Calculated properties

PBE+D3 predicts that InLi [Fd-3m] has a lattice parameter a of 6.750 Å. Experimentally, it has a = 6.8 Å (B32). r2SCAN-L gives bytízite (Cu3SbSe3) a lattice parameter a of 8.033 Å, a b of 10.541 Å and a c-axis length of 6.988 Å. Experiment gives it a = 7.987, b = 10.614, c = 6.837 Å (diffraction, on the paper's own axes). revPBE gives Y5Si3 [P6_3/mcm] a lattice parameter a of 8.495 Å and a c-axis length of 6.428 Å. In the lab, it shows a = 8.403, c = 6.303 Å (Mn5Si3 type). DFT-PBEsol gives BaCrO4 [Pnma] a lattice parameter a of 9.024 Å, a b of 5.481 Å and a c-axis length of 7.275 Å. Experiment gives it a = 9.117, b = 5.526, c = 7.335 Å (powder X-ray diffraction at ambient conditions, on the paper's own axes). MS2 gives α-nickel(II) sulfide a lattice parameter a of 3.465 Å and a c-axis length of 5.394 Å. Experimentally, it has a = 9.62 Å (β, hexagonal). HSE06+D3 predicts that AgTi2 [I4/mmm] has a lattice parameter a of 2.882 Å and a c-axis length of 11.594 Å. Measurements on AgTi2 (I4/mmm) find a = 2.96, c = 11.85 Å (MoSi2 type (C11b), converted to the accepted unit cell). r2SCAN0 gives Dy2O3 (dysprosium oxide) [Ia-3] a lattice parameter a of 10.562 Å. Measurements on it find a = 10.65 Å (D5_3 (bixbyite type), diffraction). r2SCAN+rVV10 predicts that A15 vanadium-gallium has a lattice parameter a of 4.798 Å. Experimentally, V3Ga (Pm-3n) has a = 4.815 Å (Cr3Si type (A15)). BEEF-vdW predicts that InCsTe2 [C2/c] has a lattice parameter a of 12.758 Å, a b of 12.757 Å, a c-axis length of 18.722 Å and a ∠(a, c) of 99.77 deg. DFT (r2SCAN) predicts that Hg3AsS4Cl [P6_3mc] has a lattice parameter a of 7.520 Å. Measurements on Hg3AsS4Cl (P63mc) find a = 7.45, c = 9.022 Å (single crystal, 293 K, single-crystal X-ray diffraction). BEEF-vdW predicts that Ag2GeS3 [Cmc21] has a lattice parameter a of 12.087 Å, a b of 7.179 Å and a c-axis length of 6.580 Å. In experiments on Ag2GeS3 (Cmc21), a = 11.791, b = 7.079, c = 6.344 Å (diffraction, on the paper's own axes). rVV10 gives CdYCsSe3 [Cmcm] a lattice parameter a of 4.303 Å, a b of 15.857 Å and a c-axis length of 11.209 Å. Experiment gives it a = 4.239, b = 15.819, c = 11.064 Å (153 K, diffraction, on the paper's own axes).